Crystal	Symmetry	Functional	Remark	Result	experiment
Br1 F5 Mo2	I41md	r2SCAN+U	-	theoretical bandgap energy 3.55 eV	-
Sr2Rh3Ag	R-3m	PBEsol	the magnetic order is undecided	maximum magnetic moment on an individual atom 0.19 μ_B; magnetization 0.00 T; magnitude of the spin polarization at the Fermi level 0.0 %; magnetic energy difference ΔE = E_other − EFM (lowest-energy other order) -2 meV per magnetic atom	-
In2 Li3 Rh1	P-3m1	r2SCAN	-	heat of formation -0.41 eV/atom	-
Co3 N2 Ni3	P321	PBEsol	-	heat of formation -0.04 eV/atom	-
Co5 H3	C2/m	r2SCAN	-	magnetic moment 0.97 μB per atom	-
KMoF4	Cmcm	PBE	-	magnetic moment 0.00 μB per atom	-
TlTbS2	R-3m	r2SCAN+rVV10	-	crystallographic density Dx 6.84 g/cm3; energy relative to competing phases -32 meV/atom	-
O4 Ti3	I4/mmm	PBE	-	theoretical bandgap energy 0.00 eV	-
Cd1 Te1	P-3m1	r2SCAN+rVV10	-	bulk modulus B 23 GPa	Cd1 Te1 (zincblende, F-43m): bulk modulus = 42 GPa (powder, high-pressure XRD)
B1 Li2 O2	C2/m	HSE06	-	heat of formation -2.11 eV/atom	-
Ga1 Pt3	P4/mmm	r2SCAN	-	atomic volume 14.9 A^3/atom	Ga1 Pt3 (P4/mbm): volume = 14.76 Å³/atom (diffraction)
Co2 Sc1 Si2	P4/nmm	r2SCAN	-	atomic volume 13.4 A^3/atom	-